Computed values

According to GGA-PBEsol, a (10-10)-oriented CsIBr2 surface in R-3m (3.7 Å slab) (remark: doubtful: a label or description may not fit the structure that was computed) has an electron affinity of 3.91 eV.
According to GGA-PBEsol, a (11-20)-oriented AuV4AsN2 surface in P-6m2 (7.5 Å slab) has a work function φ of 4.37 eV.
At the TM level, a (100)-oriented GaAgBaGe2 surface in I-4m2 (9.2 Å slab) shows a density of states N(E) averaged over approximately E_F ± 0.2 eV of 0.415 states/eV per atom.
According to HSE06, a (001)-oriented cristobalite-type GeO2 surface in P41212 (9.0 Å slab) has a calculated band-gap energy of 3.95 eV. In experiments on bulk GeO2 (rutile, P42/mnm), the band gap is 4.68 eV (10 K, optical absorption).
According to MACE-MPA-0 (machine-learned potential), Nb3Ti in P4/mmm has a heat of formation of 0.03 eV per atom.
At the LDA level, Te substituting for Sb in Al5AsSb4 in I-4 (1 in 16) (remark: doubtful: it includes the strain energy of another functional's geometry) shows a substitution energy of 0.43 eV.
According to SCAN, a 2D sheet of MoNb2S6 has a density of states N(E) averaged over approximately E_F ± 0.4 eV of 0.586 states/eV per atom.
According to r²SCAN, a (10-10)-oriented Fe3Cr3GeAs2 surface in P-62m (5.1 Å slab) has a total magnetic moment per atom of 2.10 μ_B/atom.
According to r²SCAN, Co5Rh3Ru in Fmm2 has a total magnetic moment per atom of 1.50 μ_B/atom.
According to HSE06, a neutral Pt vacancy (next to 1 Al, 2 Ge, 4 Pt and 4 Sc) in Sc2Pt4AlGe in Amm2 (24-atom cell, from the pure elements) (remark: doubtful: it includes the strain energy of another functional's geometry) has a formation energy E_f of 2.55 eV.
At the GGA-PBEsol level, a (11-20)-oriented Cd4MgS3Se2 surface in R3m (6.3 Å slab) shows a surface formation energy of 0.44 J m-2.
According to r²SCAN, a 2D sheet of Hf2S2SeTe in Pm (1 layer thick) has an electron affinity of 5.04 eV.